Calculated properties

According to PET-MAD-S 1.6 (machine-learned potential), CaPd in Pm-3m (constrained to the CaCd lattice) has a bulk modulus K of 17 GPa. According to PET-MAD-S 1.6 (machine-learned potential), TaMo2CN2 in P3m1 has a bulk modulus K of 268 GPa. At the EAM (force field) level, Ta2Mo3 in R-3m shows a bulk modulus K of 231 GPa. According to GGA-PBEsol, ordered Mg0.25Zn0.75S in P-43m has a bulk modulus K of 72 GPa. According to GGA-PBEsol, CaPb3 in Pm-3m has a bulk modulus K of 44 GPa. According to GGA-PBEsol, Mg2Si in Fm-3m has a bulk modulus K of 56 GPa. As measured, it has a bulk modulus of 55 GPa (Voigt average from measured stiffnesses). At the GGA-PBEsol level, hcp Ag in P6_3/mmc shows a bulk modulus K of 117 GPa. In experiments on Ag (Fm-3m), the bulk modulus is 101 GPa. According to GGA-PBEsol, Na2Te in Fm-3m (under uniaxial strain of -1.6% in the [110] direction) has a bulk modulus K of 21 GPa. At the PBE+D3(BJ) level, 2H-SnS2 ((0001) biaxial strain, ε = +0.5%) shows a bulk modulus K of 36 GPa. Measurements on SnS2 (berndtite, P-3m1) find a bulk modulus of 29 GPa (single crystal, isothermal, linear P-V fit to 5 GPa, static compression). At the LDA level, ordered PbTe0.75Se0.25 in Pm-3m shows a bulk modulus K of 52 GPa. At the r²SCAN level, TiMoN in P3m1 shows a bulk modulus K of 247 GPa. According to r²SCAN, fcc ScH2 has a bulk modulus K of 101 GPa. In the lab, it shows a bulk modulus of 114 GPa. At the WC level, SnPb3Te4 in Pm-3m shows a bulk modulus K of 48 GPa. At the PET-OMAD-S (machine-learned potential) level, ordered Hg0.5Cd0.5Se in R3m shows a bulk modulus K of 51 GPa. At the PET-MAD-S 1.6 (machine-learned potential) level, NbAl2Ir in P4/mmm shows a bulk modulus K of 182 GPa. At the PET-OMAD-S (machine-learned potential) level, Nb2CSi in P-6m2 shows a bulk modulus K of 196 GPa. According to GGA-PBEsol, ScGaN2 in P3m1 (+2% biaxial strain in the (0001) plane) has a bulk modulus K of 140 GPa. At the EAM (force field) level, TiMo2Pt in P4_2/mmc shows a bulk modulus K of 210 GPa. At the GGA-PBEsol level, ordered Si0.5Ge0.5 in Pmma ((001) biaxial strain, ε = -1.5%) shows a bulk modulus K of 88 GPa. At the PET-OMAD-S (machine-learned potential) level, InAl2P2As in P3m1 shows a bulk modulus K of 71 GPa. According to GGA-PBEsol, ZnTe in F-43m has a bulk modulus K of 52 GPa. In experiments on it, the bulk modulus is 51 GPa (cubic ZnS type, mean cation polyhedral modulus, equals crystal's by symmetry). According to PET-OMAD-S (machine-learned potential), 2H-AgGaO2 in P63/mmc has a bulk modulus K of 148 GPa. When AgGaO2 (3-layer polytype, R-3m) is measured, the bulk modulus is 169 GPa (powder, synchrotron XRD to 9.7 GPa). According to GGA-PBEsol, ordered Sn0.25Si0.75 in P-4m2 has a bulk modulus K of 76 GPa. According to GGA-PBEsol, HfRuPtSi2 in I-4m2 has a bulk modulus K of 214 GPa. According to PET-OMAD-S (machine-learned potential), ZrTaCu2 in P-6m2 has a bulk modulus K of 134 GPa. At the PET-OMat-S (machine-learned potential) level, BeZnS2 in P-4m2 shows a bulk modulus K of 80 GPa. According to GGA-PBEsol, Sc3AlN4 in I4/mmm (+1% biaxial strain in the (001) plane) has a bulk modulus K of 206 GPa. According to GGA-PBEsol, Li2CaGeO4 in I-42m ((001) biaxial strain, ε = +4.5%) has a bulk modulus K of 73 GPa. At the GGA-PBE level, NaCl-type SrS shows a bulk modulus K of 49 GPa. Measurements on it find a bulk modulus of 58 GPa (powder). According to GGA-PBEsol, ordered Ga0.5In0.5N in P3m1 has a bulk modulus K of 156 GPa. At the LAK level, YGaN2 in P-4m2 shows a bulk modulus K of 134 GPa. According to GGA-PBEsol, B4PAsSb2 in I-42m has a bulk modulus K of 126 GPa.